We ran BLYP on a neutral In-site vacancy (site 3 of 4) in AlIn$_{4}$ScN$_{6}$ (space group #5) (supercell size: 36 atoms) and found that its calculated widest DOS gap near the Fermi level E$_{F}$ is 0.296 eV and its calculated occupied-unoccupied gap is 0.296 eV.

When an O-for-F substitution (site 1 of 3) in Au$_{2}$MgF$_{8}$ (space group #12) (substituted fraction x = 1/24) is calculated with HSE06+D3, the calculated widest DOS gap near the Fermi level E$_{F}$ is 3.277 eV, the calculated occupied-unoccupied gap is 3.277 eV, the total magnetic moment per cell is 1 Bohr magnetons and the largest on-site spin moment is 0.748 Bohr magnetons.

When undoped SiC (6H, P63mc) is measured, the band gap is 3.0 eV (298 K). We ran DFT (r2SCAN) on a Fe-for-Si substitution (site 3 of 3) in moissanite-6H (SiC) (substituted fraction x = 1/24) and found that its calculated widest DOS gap near the Fermi level E$_{F}$ is 0.852 eV and its calculated occupied-unoccupied gap is 0.852 eV.

When a neutral S-site vacancy (site 2 of 4) in AgPS$_{4}$ (space group #2) (supercell size: 36 atoms) is calculated with r²SCAN+D3(BJ) (remark: doubtful: the moment doesn't fit the electron count, so bands are partly filled on this k-mesh), the calculated widest DOS gap near the Fermi level E$_{F}$ is 0.742 eV and the calculated occupied-unoccupied gap is 0.000 eV.

When a La-for-Y substitution in ScY$_{2}$N$_{3}$ (space group #164) (substituted fraction x = 1/18) is calculated with DFT (r2SCAN), the calculated widest DOS gap near the Fermi level E$_{F}$ is 0.464 eV and the calculated occupied-unoccupied gap is 0.464 eV.

When a Pb-for-In substitution (next to 2 P and 2 S) in In$_{3}$CuP$_{2}$S$_{2}$ (space group #115) (substituted fraction x = 1/12) is calculated with hybrid DFT (HSE06), the calculated widest DOS gap near the Fermi level E$_{F}$ is 0.315 eV and the calculated occupied-unoccupied gap is 0.000 eV.

We ran TASK on a sheet of BiIn2SbTe6 and found that its calculated widest DOS gap near the Fermi level E$_{F}$ is 0.788 eV and its calculated occupied-unoccupied gap is 0.788 eV.

We ran DFT (LDA) on Se substituting for O (site 2 of 2) in SrZrO3 (space group Pnma) (1 in 24) and found that its calculated widest DOS gap near the Fermi level E$_{F}$ is 2.764 eV and its calculated occupied-unoccupied gap is 2.764 eV.

When Cd2SSe (space group I212121) is calculated with hybrid DFT (HSE06), the calculated widest DOS gap near the Fermi level E$_{F}$ is 1.765 eV and the calculated occupied-unoccupied gap is 1.765 eV.

We ran hybrid DFT (HSE06) on F substituting for O (site 1 of 3) in Ba5Co5O14 (space group P-3m1) (1 in 14) and found that its calculated widest DOS gap near the Fermi level E$_{F}$ is 1.978 eV, its calculated occupied-unoccupied gap is 1.978 eV, its total magnetic moment per cell is 10 Bohr magnetons and its largest on-site spin moment is 3.099 Bohr magnetons.

When a neutral P vacancy in B4N3P (space group Amm2) (64-atom cell) is calculated with r²SCAN+rVV10, the calculated widest DOS gap near the Fermi level E$_{F}$ is 0.579 eV and the calculated occupied-unoccupied gap is 0.579 eV.

When Cr$_{2}$BiAgO$_{8}$ (space group #82) is calculated with hybrid DFT (HSE06), the calculated widest DOS gap near the Fermi level E$_{F}$ is 2.546 eV and the calculated occupied-unoccupied gap is 2.546 eV.

When a Fe-for-Co substitution in CoNbSi (space group #216) (substituted fraction x = 1/16) is calculated with DFT (r2SCAN), the calculated widest DOS gap near the Fermi level E$_{F}$ is 0.696 eV and the calculated occupied-unoccupied gap is 0.000 eV.

When Hg$_{3}$Cd$_{4}$S$_{6}$Se (space group #8) is calculated with r²SCAN+D3(BJ), the calculated widest DOS gap near the Fermi level E$_{F}$ is 0.576 eV and the calculated occupied-unoccupied gap is 0.576 eV.

In the lab, undoped BeSe (adamantine, F-43m) shows a band gap of 4.3 eV (300 K). We ran hybrid DFT (HSE06) on a Bi-for-Se substitution in zinc blende BeSe (substituted fraction x = 1/27) and found that its calculated widest DOS gap near the Fermi level E$_{F}$ is 2.129 eV, its calculated occupied-unoccupied gap is 0.000 eV, its total magnetic moment per cell is 1 Bohr magnetons and its largest on-site spin moment is 0.185 Bohr magnetons.

When TiO2 (phase not stated) is measured, the band gap is 3.2 eV (pure). When baddeleyite-type TiO$_{2}$ is calculated with PBEsol+U, the calculated widest DOS gap near the Fermi level E$_{F}$ is 2.649 eV and the calculated occupied-unoccupied gap is 2.649 eV.

We ran DFT (r2SCAN) on an In-for-Mg substitution (site 2 of 2) in ZnMg$_{2}$S$_{3}$ (space group #9) (substituted fraction x = 1/12) and found that its calculated widest DOS gap near the Fermi level E$_{F}$ is 2.385 eV and its calculated occupied-unoccupied gap is 0.161 eV.

As measured, Cd0.75Hg0.25Te (alloy, F-43m) has an optical gap of 1.15 eV (film, electrodeposited as x = 0.72, annealed at 300 C with Hg loss, optical absorption). When a Se-for-Te substitution (next to 2 Cd and 2 Hg) in ordered Cd$_{0.75}$Hg$_{0.25}$Te (space group #115) (12.5% Se doping) is calculated with hybrid DFT (HSE06) (remark: doubtful: differences from other cells or methods may come from unequal k-meshes, smearings or other settings), the calculated widest DOS gap near the Fermi level E$_{F}$ is 1.018 eV and the calculated occupied-unoccupied gap is 1.018 eV.

Measurements on MgO2 (Pa-3) find an optical gap of 4.41 eV (nanostructure, UV-Vis absorption). When a Ba-for-Mg substitution in cubic MgO$_{2}$ (substituted fraction x = 1/16) is calculated with RS-DDH, the calculated widest DOS gap near the Fermi level E$_{F}$ is 7.580 eV and the calculated occupied-unoccupied gap is 7.580 eV.

When Ga$_{2}$AgLiS$_{4}$ (space group #121) is calculated with MVS, the calculated widest DOS gap near the Fermi level E$_{F}$ is 2.454 eV and the calculated occupied-unoccupied gap is 2.454 eV.

When Mg substituting for Fe in Cs4Fe2O5 (space group C2/c) (1 in 8) is calculated with hybrid DFT (HSE06) (remark: not the ground state; doubtful), the calculated widest DOS gap near the Fermi level E$_{F}$ is 1.680 eV.

We ran hybrid DFT (HSE06) on N substituting for O (site 4 of 4) in Na4CoO4 (space group P-1) (1 in 16) (remark: not the ground state; doubtful: two programs disagree under PBEsol) and found that its calculated widest DOS gap near the Fermi level E$_{F}$ is 2.387 eV and its total magnetic moment per cell is 19 Bohr magnetons.

We ran DD-RSH-CAM on NbCsP$_{2}$O$_{8}$ (space group #12) and found that its calculated widest DOS gap near the Fermi level E$_{F}$ is 6.620 eV and its calculated occupied-unoccupied gap is 6.620 eV.

We ran hybrid DFT (HSE06) on RuY$_{6}$I$_{10}$ (space group #2) and found that its calculated widest DOS gap near the Fermi level E$_{F}$ is 1.652 eV and its calculated occupied-unoccupied gap is 0.705 eV.